[r2SCAN+U+rVV10] MnLiI3 in P6_322: largest atom-resolved magnetic moment = 4.63 μB, μ_0M_s = 0.00 T, energy by which FM order is favored over the best competing order = -17 meV per magnetic atom
[r²SCAN] GaOs4W2Sb in P4/mmm (remark: the magnetic order is undecided): largest atom-resolved magnetic moment = 0.73 μB, μ_0M_s = 0.11 T, absolute value of the spin polarization at EF = 32 %, energy by which FM order is favored over the best competing order = 2 meV per magnetic atom
[r2SCAN+rVV10] CrCsICl2 in Cmcm: mass density = 3.92 g/cc, ΔE vs. competing phases = 5 meV/atom, cohesive energy of the solid = 3.34 eV per atom
[r²SCAN] KHF2 in Fmm2: mean atomic volume = 13.5 A^3/atom; vs experiment: KHF2 (I4/mcm): volume = 13.68 Å³/atom (diffraction)
[r2SCANh] Al2Ag3Te4I in Cm: E_f = -0.43 eV per atom
[r2SCAN+U] KNb2MoF6 in R-3m (remark: the magnetic order is undecided): largest atom-resolved magnetic moment = 3.86 μB, μ_0M_s = 0.01 T, absolute value of the spin polarization at EF = 10 %
[PBE] InPtHfLi in F-43m: E_f = -0.72 eV per atom
[HSE06] Zn2SrP2 in P-3m1: calculated band gap Eg = 1.47 eV; vs experiment: band gap = 1.7 eV (powder, diffuse reflectance)